Computed values

According to DFT-LDA, intermetallic Fe3CoMn2 in P4/mmm has a net spin moment of 0.00 μB per atom. At the HSE06 hybrid DFT level, TaMoC2 (tantalum molybdenum carbide) in P-6 (remark: doubtful: it includes the strain energy of another functional's geometry) shows a formation energy of -0.01 eV per atom. According to PET-OMat-S (machine-learned potential), Mn2OsSi in F-43m (remark: not the ground state) has an isotropic shear modulus μ (Hill approximation) of 129.5 GPa, a Hill-averaged Young's modulus of 331.3 GPa, a C11 of 389.1 GPa, a C12 of 180.0 GPa, a C44 of 149.4 GPa and a Poisson's ratio (Voigt–Reuss–Hill average) of 0.279. According to SCAN+rVV10, intermetallic WMo in P42/mmc has an average volume per atom of 15.8 Å^3/atom. At the r²SCAN+SOC level, GaBNAs in Pmc21 shows an average volume per atom of 12.7 Å^3/atom. According to HSE06 hybrid DFT, In4AlP5 (indium aluminum phosphide) in Imm2 has a calculated smallest valence-to-conduction band gap at the same k-point of 1.804 eV. Experiment gives Al0.2In0.8P (P63mc) a band gap of 1.8 eV (nanostructure, 300 K, broad cathodoluminescence peak assigned to the shell). According to PET-MAD-S 1.6 (machine-learned potential), Ga2TeS in R3m (remark: doubtful: it relaxed to a cell whose proportions differ from the given one's by over 8%) has an isotropic shear modulus μ (Hill approximation) of 11.65 GPa, a Hill-averaged Young's modulus of 31.26 GPa, a C11 of 71.67 GPa, a C12 of 40.35 GPa, a C13 of 14.14 GPa and a C33 of 39.75 GPa. At the SOGGA level, SnGeSi2O8 in P2/m shows a harmonic average of the effective mass of holes over crystal directions of 1.291 mₑ. At the MS-B86bl level, Hf3C2N in P-3m1 shows an average volume per atom of 12.2 Å^3/atom. According to DFT-LDA, Ga2SbP in P-4m2 has a formation energy referenced to the F-43m phases of GaP and GaSb of 62.64 meV/atom. At the r2SCAN meta-GGA level, 2H-GaP (pressure: 2 GPa) (remark: without LO-TO splitting) shows a highest optical phonon frequency at Γ of 385 1/cm. Experiment gives GaP (F-43m) at ambient pressure a highest zone-centre phonon of 366 cm⁻¹ (300 K, infrared reflectivity). According to HSE06 hybrid DFT, Ga2Si2O7 in Fd-3m (with the lattice vectors of In2Si2O7) (remark: without LO-TO splitting) has a highest optical phonon frequency at Γ of 842 1/cm.